Calculations on Cu1 Nb3 O8 (C2/c, No. 15) with r2SCAN+D3(BJ) yield a volume per atom of 11.5 Å³ per atom. As measured, Cu1 Nb3 O8 (P21/c) has a volume of 11.67 Å³/atom (diffraction).
With DFT-PBEsol, we obtain for Ca1 Pt1 Si2 (P6_3/mmc, No. 194) (remark: doubtful: the average over energy may be far from the value at the Fermi level itself, and can even change the other way) a density of states within about 0.2 eV of the Fermi energy of 0.362 states/eV per atom.
With DFT-PBEsol, we obtain for Ac1 Cs1 Se1 Te1 (R3m, No. 160) (uniaxial strain ε = -0.5% along [11-20]) a ΔE vs. the undeformed cell of 0.118 meV atom⁻¹ and a uniaxial stress (tension positive) of -0.185 GPa.
With LAK, we obtain for ordered Ga0.8In0.2Sb (Imm2, No. 44) (remark: doubtful: it includes the strain energy of another functional's geometry) a formation enthalpy of -0.27 eV atom⁻¹.
Calculations on FeSi-type chromium monogermanide with DFT-HSE06 yield a theoretical VBM–CBM gap of 0.00 eV.
Calculations on La4PAsSb2 (P2/m) (+1% uniaxial strain along [001]) with DFT-HSE06 yield a density of states within about 0.2 eV of the Fermi energy of 0.059 states/eV per atom, a ΔE vs. the undeformed cell of 0.803 meV atom⁻¹ and a uniaxial stress (tension positive) of 0.839 GPa.
Calculations on Cr8 Ta3 Zr1 (P-4m2, No. 115) with DFT-PBEsol yield a formation enthalpy of -0.10 eV atom⁻¹.
With DFT-PBEsol, we obtain for Ge5Si2C (P3m1) (+1.5% uniaxial strain along [11-20]) (remark: without LO-TO splitting) a highest-frequency Γ mode without LO–TO splitting of 729 1/cm.
With DFT-HSE06, we obtain for Be1 Nb3 Ta2 (R-3m, No. 166) a min. optical phonon freq. at Γ (imag. as negative) of -82.85 1/cm.
With DFT-PBEsol, we obtain for ordered ZnSe0.2Te0.8 (R3m, No. 160) (remark: doubtful) a static k value of 11.6.
With DFT-PBEsol, we obtain for Zn3BeN2O (P4/mmm) a min. optical phonon freq. at Γ (imag. as negative) of 94.78 1/cm.
With DFT-PBEsol, we obtain for Mn2BiS (C2/m) a volume per atom of 17.3 Å³ per atom.
Calculations on zinc orthosilicate (I-42m, No. 121) with mBEEF yield a volume per atom of 12.6 Å³ per atom. Measurements on Zn2SiO4 (R-3) find a volume of 12.46 Å³/atom (diffraction).
With DFT-r2SCAN, we obtain for Zn2Cd4SeTe5 (P3m1) a volume per atom of 31.9 Å³ per atom.
With TPSS, we obtain for ordered Ga0.4Al0.6N (R3m, No. 160) an electron effective mass of 0.24 mₑ.
With DFT-r2SCAN, we obtain for Al1 Cd1 In1 Se4 (I-4, No. 82) an electron effective mass of 0.18 mₑ.
With DFT-PBEsol, we obtain for Zr2AgAl3 (R-3m) an elastic stiffness constant C33 of 240.0 GPa, an elastic stiffness constant C44 of 75.94 GPa, a Drude ħω_p (rms average over x, y and z) of 2.763 eV, a Drude ħω_p (ab-plane component) of 2.794 eV, a ħω_p,c of 2.701 eV and a directionally averaged resistivity–mean free path product of 20.51 10⁻¹⁶ Ω m².
With PET-OMat-S (machine-learned potential), we obtain for Ag6 In1 Sn1 (Fm-3m, No. 225) (remark: without LO-TO splitting) a highest-frequency Γ mode without LO–TO splitting of 145 1/cm.
Calculations on Al1 B2 N3 (Imm2, No. 44) with DFT (LDA) yield a volume per atom of 7.1 Å³ per atom.
Calculations on Ba1 La1 Nb1 O6 Sr1 (Cm, No. 8) with DFT-r2SCAN yield a maximum zone-centre vibrational frequency of the computational cell of 758.4 1/cm.
Calculations on Al4 Hf1 Ti2 (I4/mmm, No. 139) with PET-MAD-S 1.6 (machine-learned potential) yield a bulk elastic modulus of 107 GPa.
Calculations on Ru1 Ti5 (Cmmm, No. 65) with SG4 yield a volume per atom of 15.8 Å³ per atom.
Calculations on O4 Pb1 Pt1 (Cmmm, No. 65) with MACE-MPA-0 (machine-learned potential) yield a formation enthalpy of -0.79 eV atom⁻¹.
With DFT-PBEsol, we obtain for Ir2Rh (Immm) (on the lattice of Ir2Ni) a density of states within about 0.2 eV of the Fermi energy of 0.873 states/eV per atom and a ⟨vF⟩ of 5.920 10⁵ m/s.